DFT results

Zr3Al2N in P4132, cubic / r2SCAN (remark: the magnetic order is undecided) / largest atom-resolved magnetic moment: 0.07 Bohr magnetons / Js: 0.06 T / absolute DOS spin polarization at EF: 30 %
NH4Ni(HCO2)3 in P63, hexagonal / r2SCAN+rVV10 / largest atom-resolved magnetic moment: 1.67 Bohr magnetons / Js: 0.00 T / magnetic energy difference ΔE = E_other − EFM (lowest-energy other order): -14.1 meV per magnetic atom
Gd3CuO6 in Cmc21, orthorhombic / r2SCAN+U (remark: the magnetic order is undecided) / largest atom-resolved magnetic moment: 6.86 Bohr magnetons / Js: 1.61 T / magnetic energy difference ΔE = E_other − EFM (lowest-energy other order): -25 meV per magnetic atom
NiAsO3 in R3 / r2SCAN+U / largest atom-resolved magnetic moment: 1.70 Bohr magnetons / Js: 0.00 T / magnetic energy difference ΔE = E_other − EFM (lowest-energy other order): -1 meV per magnetic atom
hexagonal PuGa3 / r2SCAN / largest atom-resolved magnetic moment: 5.00 Bohr magnetons / Js: 0.00 T / absolute DOS spin polarization at EF: 0.00 % / magnetic energy difference ΔE = E_other − EFM (lowest-energy other order): -63 meV per magnetic atom
Fe2Co3Ga in P-3m1 / r2SCAN / largest atom-resolved magnetic moment: 3.04 Bohr magnetons / Js: 1.70 T / absolute DOS spin polarization at EF: 68 % / magnetic energy difference ΔE = E_other − EFM (lowest-energy other order): 107.9 meV per magnetic atom
FeCo3Ni3 in R3, rhombohedral / r2SCAN / largest atom-resolved magnetic moment: 3.00 Bohr magnetons / Js: 1.58 T / absolute DOS spin polarization at EF: 66 % / magnetic energy difference ΔE = E_other − EFM (lowest-energy other order): 118 meV per magnetic atom
delafossite AgFeO2 in R-3m / r2SCAN+U / largest atom-resolved magnetic moment: 4.01 Bohr magnetons / Js: 0.00 T / magnetic energy difference ΔE = E_other − EFM (lowest-energy other order): -12 meV per magnetic atom
Ca2Ta2O6F in Fd-3m, cubic / r2SCAN / largest atom-resolved magnetic moment: 0.17 Bohr magnetons / Js: 0.08 T / absolute DOS spin polarization at EF: 83 % / magnetic energy difference ΔE = E_other − EFM (lowest-energy other order): 19 meV per magnetic atom
Mn2Ti3O8 in R-3m, rhombohedral / HSE06 / largest atom-resolved magnetic moment: 4.02 Bohr magnetons / Js: 0.00 T / magnetic energy difference ΔE = E_other − EFM (lowest-energy other order): -11 meV per magnetic atom
Y2Mn2O7 in Fd-3m, cubic / HSE06 / largest atom-resolved magnetic moment: 2.69 Bohr magnetons / Js: 0.58 T / magnetic energy difference ΔE = E_other − EFM (lowest-energy other order): 5 meV per magnetic atom [measured: saturation moment per atom 0.4818 μB (powder, 5 K, magnetization versus field)]
K2Cu(CO3)2 in Fdd2, orthorhombic / r2SCAN+rVV10 / largest atom-resolved magnetic moment: 0.66 Bohr magnetons / Js: 0.08 T / magnetic energy difference ΔE = E_other − EFM (lowest-energy other order): 1 meV per magnetic atom
NiTeO3 in Pnma, orthorhombic / HSEsol / largest atom-resolved magnetic moment: 1.69 Bohr magnetons / Js: 0.00 T / magnetic energy difference ΔE = E_other − EFM (lowest-energy other order): -26 meV per magnetic atom [measured: ordered moment 1.88 μB (for Ni, along b, 2.5 K, neutron powder diffraction)]
LiGdMo2O8 in I-4 / r2SCAN+U (remark: the magnetic order is undecided) / largest atom-resolved magnetic moment: 6.89 Bohr magnetons / Js: 0.55 T / magnetic energy difference ΔE = E_other − EFM (lowest-energy other order): 0.0 meV per magnetic atom
Sr2Ru3O10 in P-1, triclinic / r2SCAN / largest atom-resolved magnetic moment: 1.45 Bohr magnetons / Js: 0.00 T
Fe5Co6Al in Immm, orthorhombic / r2SCAN / largest atom-resolved magnetic moment: 3.10 Bohr magnetons / Js: 2.10 T / absolute DOS spin polarization at EF: 47 % / magnetic energy difference ΔE = E_other − EFM (lowest-energy other order): 194 meV per magnetic atom
Sc3Co2Ga9 in Immm / r2SCAN / largest atom-resolved magnetic moment: 0.96 Bohr magnetons / Js: 0.00 T / absolute DOS spin polarization at EF: 0.00 % / magnetic energy difference ΔE = E_other − EFM (lowest-energy other order): -24 meV per magnetic atom
Ti5Fe4Sb4 in R3m, rhombohedral / r2SCAN / largest atom-resolved magnetic moment: 1.91 Bohr magnetons / Js: 0.00 T / absolute DOS spin polarization at EF: 0.00 %
MgCoAs2O7 in P21/c, monoclinic / r2SCAN+U / largest atom-resolved magnetic moment: 2.57 Bohr magnetons / Js: 0.00 T / magnetic energy difference ΔE = E_other − EFM (lowest-energy other order): -1 meV per magnetic atom
In3VO6 in R-3, rhombohedral / r2SCANh / largest atom-resolved magnetic moment: 1.55 Bohr magnetons / Js: 0.19 T / magnetic energy difference ΔE = E_other − EFM (lowest-energy other order): -1 meV per magnetic atom
AlVO3 in P-1 / r2SCAN+U / largest atom-resolved magnetic moment: 1.49 Bohr magnetons / Js: 0.00 T / magnetic energy difference ΔE = E_other − EFM (lowest-energy other order): -25 meV per magnetic atom
CuRuO4 in Cmmm, orthorhombic / r2SCAN / largest atom-resolved magnetic moment: 0.65 Bohr magnetons / Js: 0.00 T / absolute DOS spin polarization at EF: 0.00 % / magnetic energy difference ΔE = E_other − EFM (lowest-energy other order): -33 meV per magnetic atom
Sc5MgCo4 in P4/mmm, tetragonal / r2SCAN / largest atom-resolved magnetic moment: 1.28 Bohr magnetons / Js: 0.10 T / absolute DOS spin polarization at EF: 38 % / magnetic energy difference ΔE = E_other − EFM (lowest-energy other order): 6 meV per magnetic atom
NaFe3O5 in Pnnm, orthorhombic / r2SCAN+U / largest atom-resolved magnetic moment: 3.94 Bohr magnetons / Js: 0.00 T / magnetic energy difference ΔE = E_other − EFM (lowest-energy other order): -188 meV per magnetic atom
Mn3Fe2 in R-3m / r2SCAN (remark: the magnetic order is undecided) / largest atom-resolved magnetic moment: 3.60 Bohr magnetons / Js: 0.00 T / absolute DOS spin polarization at EF: 0.00 % / magnetic energy difference ΔE = E_other − EFM (lowest-energy other order): -49 meV per magnetic atom
CaMoF6 in R-3, rhombohedral / r2SCAN+U (remark: the magnetic order is undecided) / largest atom-resolved magnetic moment: 1.13 Bohr magnetons / Js: 0.18 T / magnetic energy difference ΔE = E_other − EFM (lowest-energy other order): 0.0 meV per magnetic atom
La3Rh2 in R-3, rhombohedral / r2SCAN (remark: the magnetic order is undecided) / largest atom-resolved magnetic moment: 0.02 Bohr magnetons / Js: 0.02 T / absolute DOS spin polarization at EF: 11 %
SrRuO4 in I41/a / r2SCAN / largest atom-resolved magnetic moment: 0.80 Bohr magnetons / Js: 0.00 T / magnetic energy difference ΔE = E_other − EFM (lowest-energy other order): -9 meV per magnetic atom
KFeH4P4O14 in P-1 / r2SCAN+U+rVV10 / largest atom-resolved magnetic moment: 4.09 Bohr magnetons / Js: 0.00 T / magnetic energy difference ΔE = E_other − EFM (lowest-energy other order): -2 meV per magnetic atom
Co3Pt5 in Cmmm, orthorhombic / r2SCAN / largest atom-resolved magnetic moment: 2.24 Bohr magnetons / Js: 0.85 T / absolute DOS spin polarization at EF: 42 % / magnetic energy difference ΔE = E_other − EFM (lowest-energy other order): 11 meV per magnetic atom
YZr4O9 in P1, triclinic / r2SCAN (remark: the magnetic order is undecided) / largest atom-resolved magnetic moment: 0.16 Bohr magnetons / Js: 0.07 T / magnetic energy difference ΔE = E_other − EFM (lowest-energy other order): 0.0 meV per magnetic atom
Gd3AlO6 in Cmc21 / r2SCAN (remark: the magnetic order is undecided) / largest atom-resolved magnetic moment: 6.86 Bohr magnetons / Js: 0.00 T / magnetic energy difference ΔE = E_other − EFM (lowest-energy other order): -4 meV per magnetic atom